First-principles data

r²SCAN run on brookite TiO2 finished: shear modulus = 90 GPa, Young's modulus = 236 GPa [measured: TiO2 (phase not stated): shear modulus 111 GPa, Young's modulus 283 GPa (298 K, isotropic average from single-crystal elastic constants)]
phonons at Γ and the response to a field (r2SCAN+rVV10) run on Ag3InGa2Se6 (I-4) finished: static permittivity, as AMSET was given it = 10.7, polar phonon's effective energy = 24 meV
r²SCAN run on LiNi4Be3 (Im-3m), spin-orbit: if heavy finished: resistivity at 300 K of a square wire 8 nm wide in r2SCAN, with any correction for spin-orbit coupling = 26.2 μΩ cm
HSE06 run on Li3Sr3La5O12 (Pm) (remark: without LO-TO splitting) finished: highest zone-center phonon frequency = 600 cm⁻¹
r²SCAN run on ordered K0.5Li0.5O (P63/mmc) finished: volume = 12.7 Å³ per atom
r²SCAN run on Sc3BiSb2 (P63/mmc) finished: net magnetic moment = 0.00 μB per atom
rev-vdW-DF2 run on ordered GeSe0.5S0.5 (Pmc21) finished: volume = 22.2 Å³ per atom
r2SCAN+D4 run on Zr3Te4 (P-3m1) finished: net magnetic moment = 0.00 μB per atom
r²SCAN run on ordered LuInTe1.5Se0.5 (R3m) finished: volume = 31.7 Å³ per atom
r2SCAN+rVV10 run on CsTeO2F (Cm) finished: shear modulus = 13 GPa, Young's modulus = 34 GPa
GGA-PBEsol run on Ta13Nb2 (P42/mnm), (100) surface plane finished: work function = 4.02 eV
HSE06 run on Pb3MnTe4 (Pm-3m) finished: calculated band gap = 0.41 eV
r²SCAN run on HoYRu2B4 (Pmn21) (remark: 4f moments left out) finished: net magnetic moment = 0.00 μB per atom
r2SCAN+rVV10 run on MgGa2As2Te2S2 (P-3m1) finished: bulk modulus = 33 GPa
HSE06 run on Zr3Co3CuSnBi2 (Imm2) finished: calculated least direct gap = 0.81 eV
anisotropic Eliashberg theory in r2SCAN run on NaC6 (Immm), spin-orbit: if heavy finished: superconducting temperature by anisotropic Eliashberg theory in r2SCAN, with any correction for spin-orbit coupling = 33.6 K
r²SCAN run on MgSi12C12 (P-6m2) finished: net magnetic moment = 0.00 μB per atom
r2SCAN+rVV10 run on HgZn2AsI3 (Pmm2) finished: calculated band gap = 1.32 eV
r2SCANh run on PbTi3O7 (P21/m) finished: calculated least direct gap = 3.53 eV, calculated band gap with spin-orbit coupling = 3.18 eV, density = 5.79 g/cm³, energy above competing phases = -8 meV/atom [measured: density 5790 kg/m³ (monoclinic)]
r²SCAN run on Be2SiO4 (I-4) finished: volume = 8.5 Å³ per atom [measured: Be2SiO4 (R-3): volume 8.85 Å³/atom (diffraction)]
r²SCAN run on SiP (I4/m), (100) surface finished: surface energy = 0.83 J/m²
r²SCAN run on MgSi(BO3)2 (R-3), temperature: 300 finished: lattice thermal conductivity in its best direction at 300 K by the Boltzmann equation in r2SCAN = 29.86 W/(m K), mean lattice thermal conductivity with one isotope of each element at 300 K by the Boltzmann equation in r2SCAN = 26.21 W/(m K), share of the heat-carrying phonons' scattering that is by four-phonon collisions at 300 K by the Boltzmann equation in r2SCAN = 3.6 %, free path beyond which half of the heat is carried at 300 K by the Boltzmann equation in r2SCAN = 38.8 nm, lattice thermal conductivity along a at 300 K by the Boltzmann equation in r2SCAN = 29.86 W/(m K), lattice thermal conductivity along b at 300 K by the Boltzmann equation in r2SCAN = 29.86 W/(m K)
r2SCAN+rVV10 run on BiZn4Sb7O16 (P1) finished: volume = 16.0 Å³ per atom
r2SCAN, for the best-conducting or the mean polarisation run on SrAl3 (R-3m) finished: energy of the lowest plasmon for the best-conducting or the mean polarisation = 12.97 eV
Boltzmann transport with scattering in proportion to the density of states (r2SCAN's bands fitted to HSE06's, with spin-orbit coupling) run on BaSr2PbTe4 (Pmmm), temperature: 600, bands: hse06, doping: 21 finished: Seebeck coefficient with 10²¹ electrons per cm³ at 600 K, with scattering in proportion to the density of states = -46 μV/K, Seebeck coefficient with 10²¹ holes per cm³ at 600 K, with scattering in proportion to the density of states = 95 μV/K
Boltzmann equation in the hybrid HSE06 run on Si4C4O (P-3m1), temperature: 300 finished: mean lattice thermal conductivity at 300 K by the Boltzmann equation in HSE06 = 213.74 W/(m K), lattice thermal conductivity in HSE06 at 300 K in the worst direction = 148.4 W/(m K), ratio of the best direction's lattice thermal conductivity to the worst's at 300 K by the Boltzmann equation in HSE06 = 1.66, mean width of the phonons, as a share of their frequency, at 300 K by the Boltzmann equation in HSE06 = 0.22 %, share of the lattice thermal conductivity that is tunnelling between modes at 300 K by the Boltzmann equation in HSE06 = 0.07 %
HSE06 run on ZnGeN2 (P-4m2), temperature: 300, grain: 20 finished: lattice thermal conductivity in its best direction at 300 K by the Boltzmann equation in HSE06 = 81.97 W/(m K), mean lattice thermal conductivity with one isotope of each element at 300 K by the Boltzmann equation in HSE06 = 90.33 W/(m K), share of the heat-carrying phonons' scattering that is by four-phonon collisions at 300 K by the Boltzmann equation in HSE06 = 3.2 %, free path beyond which half of the heat is carried at 300 K by the Boltzmann equation in HSE06 = 271.4 nm, lattice thermal conductivity along a at 300 K by the Boltzmann equation in HSE06 = 81.97 W/(m K), lattice thermal conductivity along b at 300 K by the Boltzmann equation in HSE06 = 81.97 W/(m K)
r²SCAN run on MgFe2As2 (P-4m2), (103) surface (remark: perhaps lowered by a distortion) finished: surface energy = 0.68 J/m²
HSE06 with spin-orbit coupling run on ordered Hf0.25Zr0.75O2 (P-43m) finished: calculated band gap = 5.75 eV
r²SCAN run on Co7Pt (P-6m2) finished: formation energy = -0.01 eV per atom
r2SCANh run on LaHgGaTiO6 (Pc) (remark: without LO-TO splitting) finished: highest zone-center phonon frequency = 772 cm⁻¹
HSE06 run on AgCuSb2Se4 (P21/c) finished: calculated least direct gap = 1.41 eV